formula  symmetry  system  functional  result  measured
SnO2  I-42d  -  HSE06+BSE  Eb^exc of the direct-exciton ground state 1.139 eV; energy of the first bright exciton 3.037 eV; refractive index at 589 nm including excitonic effects 1.858  SnO2 (P42/mnm): exciton binding = 0.03 eV (from the exciton spectra); SnO2 (rutile, P42/mnm): refractive index = 2.006
SiO2  P6222  -1.2% uniaxial strain along [0001]  G0W0+BSE  Eb^exc of the direct-exciton ground state 1.169 eV; refractive index at 589 nm including excitonic effects 1.524  unstrained SiO2 (high (β) quartz, P6222): refractive index = 1.54 (at 589 nm, mean index, high-temperature form); unstrained SiO2 (α-quartz, P3121): exciton binding energy = 0.6 eV (single crystal, approximate, absorption edge minus first exciton peak)
MgSnP2O8  C2/m  -0.5% biaxial strain in the (010) plane  HSE06+BSE  Eb^exc of the direct-exciton ground state 0.707 eV; refractive index at 589 nm including excitonic effects 1.790  -
ZnGaF5  Immm  +1.5% uniaxial strain along [100]  HSE06+BSE  Eb^exc of the direct-exciton ground state 1.330 eV; refractive index at 589 nm including excitonic effects 1.532  -
RbBaCl3  R-3  -  G0W0+BSE  Eb^exc of the direct-exciton ground state 1.121 eV; energy of the first bright exciton 6.991 eV; refractive index at 589 nm including excitonic effects 1.602  -
Si2H7NS  Cc  +1.5% biaxial strain in the (001) plane  HSE06+BSE  Eb^exc of the direct-exciton ground state 0.627 eV; energy of the first bright exciton 3.469 eV; refractive index at 589 nm including excitonic effects 2.102  -
Xe  Fmmm  -  HSE06+BSE  Eb^exc of the direct-exciton ground state 1.670 eV; energy of the first bright exciton 5.670 eV; refractive index at 589 nm including excitonic effects 1.539  Xe (fcc, Fm-3m): exciton binding energy = 1.02 eV (Wannier series Rydberg from n>1 states; n=1 exciton deviates, exciton series spectra); Xe (solid, Fm-3m): refractive index = 1.485 (at 589 nm, 80 K)
C7H3F2N  P21/m  at 3 GPa  G0W0+BSE  Eb^exc of the direct-exciton ground state 1.234 eV; energy of the first bright exciton 4.177 eV; refractive index at 589 nm including excitonic effects 1.805  -